1. B1 Be2 F2 K1 O3 (space group R32, rhombohedral), -0.75% equibiaxial strain in (10-10): r2SCAN+D3(BJ) calculated E_g 7.0 eV [lab value: unstrained B1 Be2 F2 K1 O3 (R32): optical gap 8.43 eV (UV absorption edge)]
2. L21 CrCo2Al: PBEsol+DMFT largest lasting magnetic moment of any d shell in the paramagnetic regime 2.286 μB, largest instantaneous d-electron local moment 2.868 μB